First-principles data

infinite-layer nickelate GdNiO2 | DFT-LDA | magnetization M: 1.74 μB per atom
GeH8 (I-4m2), at 1 GPa | DD-RSH-CAM | theoretical Eg: 10.19 eV
hexagonal Ti4AuAsO2 (P-6m2) | MS1 | DOS within ~0.2 eV of EF: 0.435 states/eV per atom
orthorhombic CaNiSi2 (Cmmm) | DFT (PBEsol) | bulk modulus: 103 GPa
orthorhombic Zn2CdTe3 (Cmc2_1) | DFT (PBEsol) | direction-averaged hole mass mh (harmonic mean): 0.204 m_0 | shear modulus (VRH average): 19.69 GPa | aggregate Young's modulus Y (VRH): 51.83 GPa | Hill-averaged Poisson ratio: 0.316 | polycrystalline longitudinal sound velocity: 3.548 km s⁻¹
monoclinic RuPd5 (C2/m) | HSE06 hybrid DFT | DOS within ~0.2 eV of EF: 0.731 states/eV per atom
trigonal Ga2AlAs2P (P3m1) | r2SCAN meta-GGA | S-wave velocity of the polycrystalline material: 3.345 km s⁻¹ | Debye temperature ΘD from the average sound velocity: 394.5 K
rhombohedral ordered InAs0.8Sb0.2 (R-3m) | PET-OMAD-S (machine-learned potential) | bulk modulus: 62 GPa
cubic Li2CdGe (Fm-3m) | DFT-LDA | elastic constant C44: 56.64 GPa | Hill-averaged Poisson ratio: 0.283
tetragonal TiMoPt4Ag2 (P-4m2) | DFT (PBEsol) | magnetization M: 0.42 μB per atom
orthorhombic Ta2Nb3Ag (Cmmm) | HSE06 hybrid DFT | Debye temperature ΘD from the average sound velocity: 276.6 K
C7H3F2N (P21/m), at 1 GPa | PET-OMAD-S+D3(BJ) (machine-learned potential) | lowest ω_opt(Γ) (< 0 if imaginary): 35.79 1/cm
trigonal Fe2Ga2O5 (P-3m1), NM calculation | PBEsol+SOC (remark: doubtful: it includes the strain energy of another functional's geometry) | total energy with respect to the ferromagnetically initialised solution: 967.7 meV per Fe atom
GeCu2O4 (C2/c), -1% biaxial strain in the (110) plane | PBEsol+DMFT | theoretical Eg: 3.40 eV
triclinic C3H3N7S3 (P-1), at p = 3 GPa | r²SCAN+D3(BJ) (remark: doubtful) | direction-averaged hole mass mh (harmonic mean): 2.151 m_0
zincblende CdSe (F-43m), ε_[111] = +2.25%, uniaxial | GLLB-SC | electron effective mass m*: 0.09 m_0; vs expt.: CdSe (F-43m): electron mass 0.119 m_e (film, doped, 10.5 nm, 4.2 K, cyclotron resonance)
orthorhombic NbMoSi (Pnma), at p = 5 GPa | vdW-DF2 | DOS within ~0.4 eV of EF: 0.678 states/eV per atom
Mg2Ru3O8 (C2/m) | r²SCAN+D3(BJ)-ATM | magnetization M: 0.31 μB per atom
monoclinic Ni3Pd3InSn (Pm), (010) biaxial strain, ε = +2% | PBEsol+DMFT | largest persistent d-electron local moment in the paramagnet: 0.273 μB | maximum equal-time d-shell moment: 1.010 μB | mass enhancement m*/m: 1.826
tetragonal KCd2InS4 (I-42m) | DFT (PBEsol) | enthalpy of formation: -0.71 eV atom⁻¹
tetragonal Sr3Ga2Se6 (I4/mmm) | MACE-MPA-0 (machine-learned potential) (remark: without LO-TO splitting) | top zone-centre optical mode: 273 1/cm
RbCrTeO6 (P312), at 5 GPa | DFT (PBEsol) | volume per atom: 14.2 Å^3/atom
monoclinic Sc6Co3AsP2 (C2) | r2SCAN meta-GGA | cell length a: 8.414 Å | b: 9.797 Å | unit-cell edge length c: 5.235 Å | D_calc: 4.824 g/cc | mean NN distance: 2.517 Å | angle between the a and c axes of the conventional cell: 111.5 degrees
ordered Hf0.25Zr0.25Ti0.5Se2, sheet, +1% in-plane uniaxial strain perpendicular to the shortest lattice vector, other dimensions fixed | MS2 | electron affinity: 5.32 eV